At the GGA-PBEsol level, Fe$_2$GaC (space group #187) (-2% (10$\bar{1}$0) biaxial strain) shows a density of states N(E) averaged over approximately E$_F$ ± 0.4 eV of 0.664 states/eV per atom, a largest atomic spin magnetic moment of 1.175 μ_B, an energy difference ΔE with respect to the unstrained lattice of 7.604 meV atom⁻¹ and a ⟨σ$_∥$⟩ (tension positive) of -6.422 GPa.
At the HSE level, BiSb$_3$Te$_6$ (space group #15) shows a density of states N(E) averaged over approximately E$_F$ ± 0.4 eV of 0.507 states/eV per atom.
At the HSE level, Mg3CdSn2Se6 (space group P4mm) shows a density of states N(E) averaged over approximately E$_F$ ± 0.4 eV of 0.039 states/eV per atom.
At the r²SCAN level, HfCrNb$_2$C$_4$ (space group #12) (antiferromagnetic order between adjacent (110) planes) shows a density of states N(E) averaged over approximately E$_F$ ± 0.4 eV of 0.300 states/eV per atom and a largest atomic spin magnetic moment of 2.342 μ_B.
At the r²SCAN level, ZrMnPt$_2$ (space group #47) (+0.5% (001) biaxial strain) (remark: not the ground state) shows a density of states N(E) averaged over approximately E$_F$ ± 0.4 eV of 0.726 states/eV per atom and a largest atomic spin magnetic moment of 3.531 μ_B.
At the r²SCAN level, Li$_4$Co$_3$IrTe$_8$ (space group #166) shows a density of states N(E) averaged over approximately E$_F$ ± 0.4 eV of 0.270 states/eV per atom.
At the r²SCAN level, Cu$_4$In$_3$Bi (space group #25) shows a density of states N(E) averaged over approximately E$_F$ ± 0.4 eV of 0.360 states/eV per atom.
At the r²SCAN level, W5Ge3 (space group I4/mcm) shows a density of states N(E) averaged over approximately E$_F$ ± 0.4 eV of 0.580 states/eV per atom.
At the PBEsol+SOC level, monoclinic wolframite-type CuWO4 (space group P2/c) (remark: not the ground state) shows a density of states N(E) averaged over approximately E$_F$ ± 0.4 eV of 0.290 states/eV per atom, a largest atomic spin magnetic moment of 0.587 μ_B and a maximum magnitude of the site-projected orbital moment of 0.049 μ_B. In experiments on CuWO4 (triclinic cuproscheelite, P-1), the ordered moment is 0.67 μB (for Cu).
According to rMS-RPBEl, Hg$_5$SnSe$_4$Te$_2$ (space group #25) has a density of states N(E) averaged over approximately E$_F$ ± 0.4 eV of 0.451 states/eV per atom.
According to rev-vdW-DF2, V$_2$Re$_2$Se$_5$Te$_3$ (space group #156) has a density of states N(E) averaged over approximately E$_F$ ± 0.4 eV of 0.702 states/eV per atom and an electron spin polarization in an energy window around E$_F$ of -11.16 %.
According to r²SCAN, SrMg$_2$Ir$_4$Si$_4$ (space group #121) (-3% uniaxial deformation along [100], cell otherwise fixed) has a density of states N(E) averaged over approximately E$_F$ ± 0.4 eV of 0.363 states/eV per atom, an energy difference ΔE with respect to the unstrained lattice of 12.43 meV atom⁻¹ and a σ (uniaxial, tension positive) of -7.562 GPa.